1. Cs6LaSc(AsO4)4 (space group C2/m): r2SCAN cell volume per atom 18.9 Å^3/atom
2. Er2NiBi2 intermetallic (space group P-4m2): r2SCAN cell volume per atom 25.5 Å^3/atom
3. WSb2O6 (space group P21/c): r2SCAN cell volume per atom 14.1 Å^3/atom; vs measured: WSb2O6 (P-1): volume = 14.04 Å³/atom (295 K, diffraction)
4. magnesium mercury chloride (Mg4HgCl10) (space group R-3m): r2SCAN+rVV10 cell volume per atom 22.8 Å^3/atom
5. Tl3SbO3 (space group P213): r2SCAN+rVV10 cell volume per atom 22.2 Å^3/atom
6. LaZrRh2 intermetallic (space group Pm-3m): r2SCAN+rVV10 cell volume per atom 20.0 Å^3/atom
7. lanthanum thorium nitride (La3ThN4) (space group Pm-3m): PBE cell volume per atom 18.2 Å^3/atom
8. tantalum iridium boride (Ta2Ir3B5) (space group Imm2): r2SCAN cell volume per atom 11.0 Å^3/atom
9. zirconium niobium tin antimonide (ZrNbSnSb) (space group P21): r2SCAN cell volume per atom 21.5 Å^3/atom
10. sodium beryllium oxide (Na2Be2O3) (space group P21/c): r2SCAN cell volume per atom 8.9 Å^3/atom
11. RbBO2 (space group R-3c): r2SCAN cell volume per atom 16.1 Å^3/atom; vs measured: volume = 16.12 Å³/atom (293 K, diffraction)
12. Ac2PbTe (space group R-3m): r2SCAN cell volume per atom 40.2 Å^3/atom